formula	space group	case	method	remark	result	experiment
Nb$_2$Si	P-3m1	-	DFT-PBEsol	-	elastic constant C13 142.6 GPa; elastic constant C33 255.3 GPa; elastic constant C44 76.88 GPa; Drude plasma energy (mean over directions) 5.489 eV; Drude plasma energy (in the basal plane) 5.756 eV; Drude plasma energy (along c) 4.912 eV	-
AlBNAs	R3m	-	DFT-PBEsol	-	calculated band gap 0.2 eV	-
TaWAl6	Cmmm	-	DFT-PBEsol	-	density of states within about 0.2 eV of the Fermi level 0.358 states/eV per atom; shear modulus (Hill average) 98.07 GPa; Young's modulus (Hill average) 240.4 GPa; Poisson's ratio (Hill average) 0.226; longitudinal speed of sound in a polycrystal 6.206 km/s; transverse speed of sound in a polycrystal 3.694 km/s	-
MoTa$_2$N$_3$	P-6m2	-	DFT-PBEsol	-	density 13.30 g/cm³; mean distance to the nearest neighbour 2.196 Å; lattice constant a 2.908 Å; lattice constant c 8.525 Å; mean distance from the Ta site to its 6 nearest neighbours 2.204 Å	-
NbVTa$_2$C$_2$	P3m1	-	DFT-PBEsol	-	volume 13 Å³ per atom	-
half-Heusler ScNiSb	F-43m	-2.4% uniaxial strain along [001]	DFT-PBEsol	-	energy relative to the unstrained cell 6.707 meV/atom; uniaxial stress, positive in tension -4.907 GPa	-
MoP (molybdenum phosphide)	P-6m2	-1.5% uniaxial strain along [11-20]	PET-OMAD-S (machine-learned potential)	-	lowest optical phonon at the zone centre (negative if imaginary) 401.9 cm⁻¹	-
CdZnSe2	P-4m2	-3% uniaxial strain along [001]	PBE+D3(BJ)	-	calculated band gap 0.9 eV	unstrained CdZnSe2 (alloy, F-43m): band gap = 2.1 eV (experimental value quoted from Adachi's 2009 compilation)
TiCuAl	I4mm	-	EAM (force field)	doubtful: it relaxed to a cell whose proportions differ from the given one's by over 8%	shear modulus (Hill average) 33.60 GPa; Young's modulus (Hill average) 88.36 GPa; elastic constant C11 141.2 GPa; elastic constant C12 43.61 GPa; elastic constant C13 69.09 GPa; elastic constant C33 83.71 GPa	-
B$_2$PSb	R3m	-	PBE0@PBE	-	calculated band gap 1.6 eV	-
CuAu-ordered In$_{0.5}$Ga$_{0.5}$P	-	-	DFT-PBEsol	-	lattice constant a 3.989 Å; lattice constant c 5.691 Å; density 4.521 g/cm³; mean distance to the nearest neighbour 2.417 Å	-
2H-SiC	P63mc	at 4 GPa	DFT-PBEsol	without LO-TO splitting	highest zone-center phonon frequency 845 cm⁻¹	SiC (3-layer polytype, F-43m) at ambient pressure: highest zone-centre phonon = 795 cm⁻¹ (Raman)
rutile SnO2	P42/mnm	at 4 GPa	HSE06@PBE	-	calculated band gap 2.9 eV	SnO2 (rutile, P42/mnm) at ambient pressure: band gap = 3.7 eV
zinc-blende InP	F-43m	-	GFN1-xTB (tight binding)	-	volume 27 Å³ per atom	volume = 25.41 Å³/atom (diffraction)
AlBAs2	P-4m2	at 6 GPa	DFT-PBE	-	calculated band gap 0.6 eV	-
MgZn2S3	I-4m2	-	revPBE	-	hole mass (harmonic mean over directions) 0.491 m_e	-